First-principles data

Calculations on SrMgSCl2 (space group P2/m) with r2SCAN+rVV10 yield an atomic volume of 24 Å³/atom. Calculations on Ti₄ZrC₂Se (space group P-6m2) with DFT-PBEsol yield an atomic volume of 14 Å³/atom. With DFT-PBEsol, we obtain for CaLaIr₄As₄ (space group P4/mmm) an atomic volume of 19 Å³/atom. With DFT-PBEsol, we obtain for Pu4As3P (space group Pm-3m) an atomic volume of 23 Å³/atom. Experiment gives C14H24Si2 (C2/m) at ambient pressure a volume of 10.27 Å³/atom (173 K, diffraction). Calculations on C₁₄H₂₄Si₂ (space group C2/m) (external pressure of 1 GPa) with rVV10 yield an atomic volume of 9 Å³/atom. With r2SCAN+rVV10, we obtain for LiPtSn (space group F-43m) an atomic volume of 19 Å³/atom. Calculations on HfTaTi₂O₈ (space group C2/m) (under biaxial strain of +3% in the (001) plane) with DFT-PBEsol yield an atomic volume of 11 Å³/atom. Calculations on MoSn₂ (space group Fddd) with SG4 yield an atomic volume of 20 Å³/atom.